Task: estimate the r²SCAN result for the (107) surface of Co2Be (space group I4/mmm).
Answer: surface energy 2.6 J m⁻²

Q: What does spin-polarised G0W0 from HSE06 (with r2SCAN+U's spin-orbit coupling added) give for NiN2O2F4 (space group P-1) (start: HSE06)?
A: The SOC-corrected G₀W₀ bandgap (HSE06 starting point) is 3.94 eV, the energy separation between spin-up and spin-down conduction band minima from one-shot GW on HSE06 with spin-orbit interaction is 0.00 eV and the energy of the lowest unoccupied d state above the CBM (G0W0 on HSE06, with SOC) is 4.18 eV.

Q: What does r2SCAN+U give for Ni2FeInMo2O8 (space group Pmma)?
A: The E_f is -1.7 eV atom⁻¹.

Q: What does r2SCAN+U give for LaTi3O6 (space group P-1)?
A: The E_f is -3.3 eV atom⁻¹.

Task: estimate the r2SCAN+U result for NiFeInO4 (space group R3m).
Answer: net magnetic moment μ 0.0 μB per atom
Experiment gives NiFeInO4 (Fd-3m) a saturation moment per atom of 0.357 μB (slowly cooled from 1400 C).

Q: What does r²SCAN give for WNF (space group Imma) (no spin)?
A: The mass per unit volume is 10.09 g/cm^3, the atomisation energy per atom is 5.50 eV atom⁻¹ and the N(E_F) is 0.347 per eV per atom.

Q: What does r²SCAN give for Ti3Mn3Ge2Si (space group P-62m)?
A: The E(lowest non-FM order) − E(FM) is 94 meV per magnetic atom.

Q: What does r2SCAN+rVV10 give for ScInHfS5 (space group I41md)?
A: The calculated energy band gap is 1.4 eV.

Q: What does r²SCAN give for CaVC (space group P4/nmm)?
A: The E_f is -0.3 eV atom⁻¹.

Q: What does r2SCAN+rVV10 give for defect chalcopyrite ZnGa2Te4 (space group I-4)?
A: The volume is 30 Å3/atom.

Task: estimate the r2SCAN+U result for Na9Fe4Mo5O24(PO4) (space group R3m).
Answer: volume 13 Å3/atom

Q: What does r2SCAN+U give for NiO (space group Fm-3m)?
A: The E_f is -1.2 eV atom⁻¹.
In the lab, it shows a formation enthalpy of -244.35 kJ/mol (298 K).

Q: What does r²SCAN give for CoIr (space group P4/mmm)?
A: The volume is 13 Å3/atom.

Task: estimate the r2SCAN+rVV10 result for gamma-In2Se3 (space group P61).
Answer: volume 29 Å3/atom
When it is measured, the volume is 28.22 Å³/atom (diffraction).

Task: estimate the HSE06 result for Zn2V3O8 (space group P63mc).
Answer: E_f -2.2 eV atom⁻¹

Q: What does HSE06 give for TiRuO4 (space group I41/a)?
A: The HSE06-calculated average altermagnetic (AM) splitting of opposite-spin bands is 0.119 eV.

Task: estimate the HSE06+D3 result for Tl2CdSe2 (space group Ibam).
Answer: net magnetic moment μ 0.0 μB per atom

Q: What does r2SCAN+DMFT at 600 K with a fixed double counting, paramagnetic give for MgCo2Be8Si (space group P3m1) (double counting: fixed, bands: r2scan, kelvin: 600)?
A: The energy gap from paramagnetic DMFT is 0.0 eV, the m*/m_band (DMFT) is 1.16, the γ per formula unit (DMFT) is 1.0 mJ/(mol K²), the largest screened local moment along one axis from paramagnetic DMFT is 0.04 Bohr magnetons and the largest DMFT instantaneous on-site magnetic moment (z component) is 1.28 Bohr magnetons.

Q: What does r2SCAN+rVV10 give for CoGaSb2 (space group P-1)?
A: The E_f is 0.1 eV atom⁻¹.

Q: What does r²SCAN give for ZnGaAlAs2S (space group P3m1)?
A: The mass per unit volume is 4.36 g/cm^3, the decomposition energy (negative if stable) is 33 meV per atom and the atomisation energy per atom is 3.42 eV atom⁻¹.

Q: What does r²SCAN give for Rb2PtHg (space group P-3m1)?
A: The net magnetic moment μ is 0.0 μB per atom.

Q: What does r²SCAN give for FeGa (space group P4/mmm)?
A: The E_f is -0.1 eV atom⁻¹.

Task: estimate the r2SCAN+U result for ZrTiVO6 (space group Ama2).
Answer: volume 11 Å3/atom

Q: What does r2SCAN+U give for KMoO2 (space group R-3m)?
A: The mass per unit volume is 5.03 g/cm^3 and the decomposition energy (negative if stable) is 5 meV per atom.